DFT results

Formula  Space group  System  Theory  Result  experiment
Ti4NiAg intermetallic  No. 123  -  r²SCAN  lowest q = 0 optical phonon frequency ν_opt (minus sign if imaginary) 95.71 cm⁻¹  -
W  Pm-3n  +1.5% biaxial strain in the (001) plane  HSE06  mean atomic volume 16.4 A^3/atom  unstrained W (Pm-3n): volume = 16.42 Å³/atom (diffraction)
ScMnNiPt intermetallic  No. 216  -  PBEsol  formation energy per atom -0.48 eV/atom  -
vanadium platinum germanide VPtGe  No. 11  -  PET-OMat-S (machine-learned potential)  formation energy per atom -0.41 eV/atom  -
Pt3Cu2Ga intermetallic  No. 10  -  MACE-MPA-0 (machine-learned potential)  maximum zone-centre vibrational frequency of the computational cell 210.2 cm⁻¹  -
RuNO2F6  No. 65  under an applied pressure of 6 GPa  r2SCAN+rVV10  net magnetization 0.30 μB/atom  -
magnesium silver aluminum selenide Mg2AgAlSe4  No. 121  (001) plane strained biaxially by +2.4%  HSE06  computed E_g^dir 2.826 eV; total energy per atom referenced to zero strain 4.320 meV atom⁻¹; average in-plane normal stress (+ tensile, − compressive) 1.113 GPa  -
NbAu2 intermetallic  No. 71  -  HSE06  density of electronic states g(E) within roughly 0.2 eV on either side of the Fermi level 0.259 states/eV per atom; Fermi-surface average of v_F 6.245 10⁵ m/s  -
cesium lead manganese bromide Cs2PbMnBr6  No. 164  -  HSE06  ρ 4.222 g/cm3; average nearest-neighbor distance ⟨d_NN⟩ 2.969 Å; lattice parameter a 7.915 Å; cell parameter along the c axis 7.304 Å; average Pb-site bond length (6 nearest neighbors) 3.014 Å  -
GaBNSb  No. 156  (0001) plane strained biaxially by +1.2%  r²SCAN  phonon-limited basal-plane resistivity at 300 K 37.71 uOhm cm; c-axis electron-phonon resistivity at 300 K 86.35 uOhm cm; λ_e-ph 0.332; mean free path of electrons at 300 K 10.42 nm  -
Ga2BNAs2  No. 8  -  HSE06  computed energy band gap 0.00 eV  -
hafnium zirconium ruthenium antimonide HfZrRu2Sb2  No. 115  ε_[110] = +2.4%, uniaxial  HSEsol  mean atomic volume 20.3 A^3/atom  -
Cd4SSeTe2  No. 160  -  PET-OMat-S (machine-learned potential)  bulk modulus K 40 GPa  -
InAl4PAs4  No. 160  -  r²SCAN  mean atomic volume 23.4 A^3/atom  -
Hf3PtAl3Si2  P-62m  -  rVV10  formation energy per atom -0.62 eV/atom  -
gold aluminum oxide AuAlO2  No. 33  -  HSE06  lowest q = 0 optical phonon frequency ν_opt (minus sign if imaginary) 17.54 cm⁻¹  -